{"formula": "Ruddlesden-Popper Ba₂SnO₄", "sg": "#139", "xc": "HSE06", "theoretical band gap [eV]": 4.4}
{"formula": "K₂ScRuO₆", "sg": "#225", "xc": "PBEsol", "remark": "without LO-TO splitting", "highest Γ-point phonon frequency [cm^-1]": 801}
{"formula": "W₃ZrS₆Te₂", "sg": "#44", "case": "-1% [001] uniaxial strain", "xc": "r2SCAN+D3(BJ)", "distance from tellurium to the furthest atom in its first coordination sphere [Å]": 2.731, "mean transverse strain ε_trans [%]": 0.186}
{"formula": "V2MoTe6", "sg": "P-6m2", "xc": "r2SCAN+rVV10", "a-axis length [Å]": 3.586, "c [Å]": 21.76, "mass per unit volume [g/cm^3]": 6.601, "mean nearest-neighbour distance [Å]": 2.715}
{"formula": "SiAsH6F", "sg": "R3m", "xc": "RS-DDH", "theoretical Eg^dir [eV]": 7.864}
{"formula": "RuCo2NiAl4", "sg": "P4/mmm", "case": "+2.4% biaxial strain in the (100) plane", "xc": "PBEsol", "average volume per atom [Å^3/atom]": 12}
{"formula": "K₅CuP₂", "sg": "#166", "xc": "r2SCAN", "formation energy from the elements [eV/atom]": -0.4}
{"formula": "NaCl-type CdSe", "case": "+0.75% [001] uniaxial strain", "xc": "PBEsol", "average volume per atom [Å^3/atom]": 22, "experiment": "unstrained CdSe (P63mc): volume = 28.05 Å³/atom (diffraction)"}
{"formula": "TaV₃Ir₂Co₄", "sg": "#65", "xc": "r2SCAN", "DOS within ~0.4 eV of EF [states/eV per atom]": 0.902}
{"formula": "Sc₄Ga₃Ge", "sg": "#25", "xc": "MACE-MPA-0 (machine-learned potential)", "incompressibility [GPa]": 76}
{"formula": "KBiHf₂O₆", "sg": "#146", "xc": "HSE06", "theoretical band gap [eV]": 4.9}
{"formula": "C₂₂H₁₄", "sg": "#2", "case": "at 2 GPa", "xc": "HSE06+D3", "theoretical Eg^dir [eV]": 0.956, "experiment": "C22H14 (P-1) at ambient pressure: optical gap = 1.84 eV (single crystal, 20 K, transmission EELS)"}
{"formula": "Zn2Hg2SSe3", "sg": "P3m1", "xc": "r2SCAN", "theoretical band gap [eV]": 0.3}
{"formula": "BaLuP₂O₈", "sg": "#164", "xc": "MACE-MPA-0 (machine-learned potential)", "average volume per atom [Å^3/atom]": 16}
{"formula": "IrSbP", "sg": "#14", "case": "+0.8% isotropic strain within the (001) plane", "xc": "PBEsol", "reciprocal of the direction-averaged inverse hole effective mass [m_e]": 0.430, "total energy per atom referenced to zero strain [meV per atom]": 2.702, "mean in-plane stress σ∥ (positive = tensile) [GPa]": 2.947}
{"formula": "V₃Zn₂", "sg": "#139", "case": "+1% [110] uniaxial strain", "xc": "N12", "DOS within ~0.2 eV of EF [states/eV per atom]": 0.844, "total energy per atom referenced to zero strain [meV per atom]": -0.149, "tension-positive uniaxial stress [GPa]": -0.418}
{"formula": "LaHg₂Cd", "sg": "#225", "xc": "PBEsol", "polycrystalline longitudinal elastic wave velocity vl [km/s]": 2.933, "aggregate shear-wave velocity VS [km/s]": 1.353, "ΘD (elastic) [K]": 156.8}
{"formula": "Nb3Mo2Ru", "sg": "Cmmm", "case": "+1.5% biaxial strain in the (001) plane", "xc": "r2SCAN", "average volume per atom [Å^3/atom]": 17}
{"formula": "Lu₃AlO₆", "sg": "#146", "case": "at 9 GPa", "xc": "PBEsol", "electron band mass [m_e]": 0.42}
{"formula": "Ba2PtNi3", "sg": "R-3m", "xc": "BEEF-vdW", "DOS within ~0.2 eV of EF [states/eV per atom]": 0.456}
{"formula": "Mn₂CoIn", "sg": "#216", "xc": "GAM", "DOS within ~0.2 eV of EF [states/eV per atom]": 1.094, "⟨vF⟩ [10⁵ m/s]": 2.758, "spin polarization near the Fermi level [%]": -48.32, "maximum atom-resolved spin moment [μB]": 4.052}
{"formula": "Ca3AsBrCl2", "sg": "P4/mmm", "xc": "r2SCANh", "average volume per atom [Å^3/atom]": 28}
{"formula": "TiPdGeSi", "sg": "Pmn21", "xc": "MACE-MPA-0 (machine-learned potential)", "remark": "doubtful: it relaxed to a cell whose proportions differ from the given one's by over 8%", "average volume per atom [Å^3/atom]": 15}
{"formula": "Au₂Pb₃", "sg": "#194", "case": "+0.5% isotropic strain within the (0001) plane", "xc": "r2SCAN", "DOS within ~0.2 eV of EF [states/eV per atom]": 0.482, "total energy per atom referenced to zero strain [meV per atom]": 0.200, "mean in-plane stress σ∥ (positive = tensile) [GPa]": 0.217}